Calculated properties

At the PBE level, rhombohedral ordered FeSn$_{0.25}$Si$_{0.75}$ (R3, No. 146) shows an electronic density of states near the Fermi level (within about 0.4 eV) of 0.812 states/eV per atom, a DOS spin polarization near E$_{F}$ of -52.89 % and a largest single-site spin moment (m$_{max}$) of 1.496 Bohr magnetons.

According to PBE, the (110) face of monoclinic Ni$_{3}$Cd$_{2}$Sn$_{2}$ (C2/m, No. 12) (film 8.0 angstroms in thickness) has a work function of 4.05 eV.

According to PBEsol, monoclinic GeHfSiN$_{4}$ (Pm, No. 6) has a mean interatomic distance between silicon and its 4 nearest neighbouring atoms of 1.783 Å and a mean interatomic distance between hafnium and its 4 nearest neighbouring atoms of 2.044 Å.

At the PET-MAD-S 1.6 (machine-learned potential) level, monoclinic Zr$_{2}$MoW$_{3}$N$_{6}$ (Cm, No. 8) shows a transverse acoustic velocity v$_{T}$ in polycrystalline form of 3.663 km s⁻¹ and a Debye temperature (elastic) of 548.8 K.

At the PBE level, a nanosheet of monoclinic CuAlI$_{4}$ (C2/m, No. 12) (2-layer stack) shows a CBM depth below vacuum of 3.88 eV.

At the PBE+D3(BJ) level, a nanosheet of monoclinic ordered MoSe$_{0.5}$S$_{1.5}$ (Cm, No. 8) (1 monolayer) (remark: doubtful) shows a valence band maximum below the vacuum level of 5.50 eV.

At the WC level, Si substituting for Ga (next to 1 N) in Ga2NP (P3m1) (25% Si) (remark: doubtful) shows an electronic density of states near the Fermi level (within about 0.4 eV) of 0.192 states/eV per atom.

According to r2SCAN, $\mathrm{Tl_{Pb}}$ in cubic SrPbNb$_{2}$O$_{6}$ (Fm$\bar{3}$m, No. 225) (substituted fraction x = 1/4) (remark: doubtful: a reported test of magnetic order or of stability may not show what is said of it) has a substitution energy of -1.31 eV.

At the HSE06@PBE level, a sheet of CdI2-type MgI2 (P-3m1) (2 layers) shows a computed band-gap energy of 4.57 eV.

At the PET-OMat-S (machine-learned potential) level, the (100) face of tetragonal ordered Ga$_{0.8}$Al$_{0.2}$As (I$\bar{4}$, No. 82) (film 18.0 angstroms in thickness) shows a surface formation energy of 0.86 J m⁻².

At the LDA level, NiPO3 (C2/m, monoclinic) (remark: not the ground state; doubtful: it includes the strain energy of another functional's geometry) shows an E$_{f}$ of -1.48 eV atom⁻¹.

According to PBE+D3, AgSiF6 (P-1) (remark: doubtful: it includes the strain energy of another functional's geometry) has an E$_{f}$ of -2.30 eV atom⁻¹.

At the WC level, the (311) face of fcc Al (film 10.9 angstroms in thickness) shows an electronic density of states near the Fermi level (within about 0.2 eV) of 0.440 states/eV per atom.

At the PBEsol level, the (001) face of orthorhombic Ti$_{2}$NbCN$_{2}$ (Immm, No. 71) (film 18.3 angstroms in thickness) shows a surface formation energy of 2.70 J m⁻².

At the r2SCAN level, the (001) face of monoclinic YTaO$_{4}$ (P2$_{1}$, No. 4) (film 5.4 angstroms in thickness) shows a CBM depth below vacuum of 0.81 eV.

According to PBE, the (100) face of tetragonal IrCoNiSi$_{6}$ (I4mm, No. 107) (film 7.7 angstroms in thickness) has an average nearest-neighbour interatomic distance of 2.328 Å, a slab thickness d between the centres of the outermost atoms of 6.112 Å and a shortest interatomic distance of 2.264 Å.

At the MACE-MPA-0 (machine-learned potential) level, neutral $\mathrm{S_{Se}}$ in cubic ordered CdSe$_{0.75}$S$_{0.25}$ (P$\bar{4}$3m, No. 215) (32-atom supercell, elemental reference states) shows a defect formation enthalpy ΔH$_{f}$ of 0.01 eV.

At the PET-OMat-S (machine-learned potential) level, monoclinic SrLaPd$_{4}$As$_{4}$ (C2/m, No. 12) shows a lowest ω$_{opt}$(Γ) (< 0 if imaginary) of -39.87 cm⁻¹.

According to SevenNet-0 (machine-learned potential), hexagonal HfMn$_{2}$ (P6$_{3}$/mmc, No. 194) has an E$_{f}$ of -0.27 eV atom⁻¹. Experimentally, HfMn2 (P63/mmc) has a formation enthalpy of -61 kJ/mol, or -0.21 eV per atom (give or take 0.021, by direct synthesis calorimetry).

At the MACE-MPA-0 (machine-learned potential) level, the (100) surface of PdNiGe (Pmn21) (3.9 Å film) shows a surface formation energy of 1.30 J m⁻².

At the PBEsol level, a thin (100)-oriented layer of PtSi (~11 Å thick) shows an electronic density of states near the Fermi level (within about 0.2 eV) of 0.276 states/eV per atom.

At the HSE06@PBE level, the (11$\bar{2}$0) face of hexagonal Li$_{3}$As (P6/mmm, No. 191) (film 9.0 angstroms in thickness) shows a valence band maximum below the vacuum level of 4.49 eV.

At the PW91 level, the (001) face of stishovite (SiO$_{2}$) (P4$_{2}$/mnm, No. 136) (film 6.7 angstroms in thickness) (remark: doubtful: it includes the strain energy of another functional's geometry) shows a surface formation energy of 2.69 J m⁻². Experimentally, SiO2 (phase not stated) has a mean surface energy of 0.2577 J/m² (powder, filler surface in air, sum of dispersion and polar components, gravimetric wetting measurement).

According to HSEsol, the (11$\bar{2}$0) face of rhombohedral PbSnSe$_{2}$ (R$\bar{3}$m, No. 166) (film 8.5 angstroms in thickness) has a CBM depth below vacuum of 3.68 eV.